Calculations on AlAg in P4/nmm (on the lattice of AlCu) with RPBE yield an electronic density of states near the Fermi level (within about 0.2 eV) of 0.212 states/eV per atom and a mean magnitude of the group velocity on the Fermi surface of 10.07 10⁵ m/s.
Calculations on Zr3Mo3GaSn in R3 with GGA-PBEsol yield an electronic density of states near the Fermi level (within about 0.2 eV) of 1.120 states/eV per atom.
Calculations on Pb2BiTaO6 in P4/mmm with r²SCAN yield an electronic density of states near the Fermi level (within about 0.2 eV) of 0.148 states/eV per atom.
Calculations on zincblende GaP in F-43m with PBE+D3 yield a calculated minimum direct band gap of 1.614 eV. When it is measured, the smallest direct gap is 2.89 eV.
Calculations on In<sub>4</sub>P<sub>3</sub>As in P-4m2 with GGA-PBE yield a cell volume per atom of 27.2 Å³ per atom.
Calculations on Li2AsCl in P-6m2 with GGA-PBEsol yield a calculated band gap E<sub>g</sub> of 0.00 eV.
With GGA-PBE, we obtain for EuGe2-type CaSi2 in P-3m1 an enthalpy of formation of -0.36 eV atom⁻¹. In the lab, CaSi2 (R-3m) shows a formation enthalpy of -151.04 kJ/mol.
Calculations on SrAg<sub>2</sub>As<sub>2</sub> in P4/nmm (on the lattice of SrPt2As2) with GGA-PBEsol (remark: doubtful) yield an electronic density of states near the Fermi level (within about 0.2 eV) of 0.373 states/eV per atom.
With LDA, we obtain for Ge<sub>4</sub>SnC<sub>3</sub> in P3m1 (+0.5% biaxial strain in the (0001) plane) an electronic density of states near the Fermi level (within about 0.2 eV) of 0.156 states/eV per atom, a ΔE vs. the undeformed cell of 0.633 meV atom⁻¹ and a mean in-plane stress σ<sub>∥</sub> (positive = tensile) of 1.460 GPa.
With r²SCAN, we obtain for SiS2 in P6222 an enthalpy of formation of -0.48 eV atom⁻¹. When SiS2 (Ibam) is measured, the formation enthalpy is -250 kJ/mol (298 K, thermochemical tables).
With GGA-PBEsol, we obtain for Ir<sub>4</sub>SiGe in P-6m2 a cell volume per atom of 13.9 Å³ per atom.
Calculations on Nb3Co3GeSi2 in P-6 with r²SCAN yield an electronic density of states near the Fermi level (within about 0.2 eV) of 0.597 states/eV per atom, a spin polarisation near the Fermi level of 17.87 % and a largest local spin magnetic moment μ<sub>spin</sub> of 0.651 Bohr magnetons.